Computed values

At the r2SCAN level, the (001) surface of KNaZn3O4 [Cm] (remark: may be polar) shows a surface energy of 1.11 J/m^2.
According to r2SCAN, MgTaOs2 [Fm-3m] has an enthalpy of formation of -0.23 eV/atom.
According to r2SCAN+rVV10, CrCl2F [Immm] has an exfoliation energy of 13.9 meV/Å².
At the r2SCAN level, Ti2MoAu [P4/mmm] shows an average volume per atom of 16.2 Å³/atom.
According to r2SCAN+rVV10, the titanium tritelluride (101) surface [P21/m] has a surface energy of 0.26 J/m^2.
At the r2SCAN level, osmium disilicide [Cmce] shows a calculated band gap of 1.10 eV. As measured, OsSi2 (Cmce) has a band gap of 1.4 eV (β-FeSi2 type, orthorhombic, 300 K, indirect).
At the PBEsol level, the Ti2Ni3Zn (11-20) surface [P-3m1] (nonmagnetic calculation) shows a surface energy of 1.95 J/m^2.
According to r2SCAN, YNbGe [P4/nmm] has a total magnetic moment per atom of 0.23 Bohr magnetons per atom.
According to HSE06, Ba2WO5 [P1] has an average volume per atom of 19.6 Å³/atom.
At the r2SCAN+rVV10 level, the (100) surface of HgZn2Te2Se [Cmc21] shows a surface energy of 0.37 J/m^2.
At the r2SCAN+rVV10 level, Na2Cd(SO4)2·2H2O [P21/c] shows an average volume per atom of 10.4 Å³/atom. Experiment gives it a volume of 10.84 Å³/atom (diffraction).
According to r2SCAN, LaRh3Si2 [Imma] has a total magnetic moment per atom of 0.00 Bohr magnetons per atom.
According to r2SCAN, Ca4NiZn3 [Pmm2] has an average volume per atom of 25.0 Å³/atom.
According to r2SCAN+rVV10, potassium tetrathiomolybdate [Pnma] has a K_0 of 20 GPa.
According to r2SCAN, the Ti3SbN (010) surface [Imma] has a surface energy of 1.61 J/m^2.
At the r2SCAN+rVV10 level, MgCdSn2As4 [I-4] shows a total magnetic moment per atom of 0.00 Bohr magnetons per atom.
At the r2SCAN level, popovite (Cu5O2(AsO4)2) shows a ρ_calc of 5.31 g/cm³, an E_compound − E_competing phases of 14 meV/atom and a cohesive energy per atom of 4.12 eV/atom.
According to r2SCAN, strontium aluminate [C2] has an ε_∞ (r2SCAN) of 2.75.
According to r2SCAN, Fe2NiB [Pnma] has a total magnetic moment per atom of 1.30 Bohr magnetons per atom.
At the diffusion Monte Carlo on cohesion (with LDA's fixed nodes, against r2SCAN) level, BABF [P-62c] shows a DMC correction to E_coh of -0.06 eV/atom.
At the r2SCAN+rVV10 level, Ba2ScCl7 [P21] shows an average volume per atom of 27.5 Å³/atom.
At the HSEsol level, MgZn3S4 [P-43m] shows an average volume per atom of 20.0 Å³/atom.
At the r2SCAN level, rubidium aluminum sulfate [P-3] shows an enthalpy of formation of -2.06 eV/atom.
According to r2SCAN, MgCd3S4 [P-43m] has a ρ_calc of 4.11 g/cm³ and an E_compound − E_competing phases of 11 meV/atom.
According to HSE06, C5H11PN2F4 [P-1] has a calculated band gap of 5.01 eV.
According to r2SCAN+U, CrF3 [R-3c] has a K_0 of 45 GPa. In experiments on CrF3 (R-3c), the bulk modulus is 29.2 GPa.
At the r2SCAN level, the Y3Ir (031) surface [Pnma] shows a surface energy of 1.03 J/m^2.
According to r2SCAN, MnFeAl4 [P4/mmm] has a largest site-resolved magnetic moment of 2.89 μ_B, a magnetisation μ_0M of 0.00 T, an absolute DOS spin polarization at E_F of 0.00 % and an energy of the lowest non-ferromagnetic order relative to the ferromagnetic state of -14 meV per magnetic atom.
At the HSE06 level, OsAsTe [P21/c] shows a calculated band gap of 0.97 eV.
At the r2SCAN+rVV10 level, beta-magnesium sulfate shows an average volume per atom of 11.2 Å³/atom. Experimentally, MgSO4 (Pnma) has a volume of 11.35 Å³/atom (293 K, diffraction).
According to HSE06, KLi2FeO3 [Cmcm] has a calculated minimum direct energy gap of 4.52 eV.
At the PBEsol+DMFT at 600 K with a fixed double counting, paramagnetic level, Co2FeGa [Fm-3m] shows an E_g (DMFT, paramagnetic) of 0.0 eV, a largest unscreened (instantaneous) local moment along one axis within DMFT of 2.80 μ_B and a DMFT long-time local moment along one axis in the paramagnetic state, maximum over sites of 2.60 μ_B. In experiments on it, the band gap is 0 eV (metallic, no gap).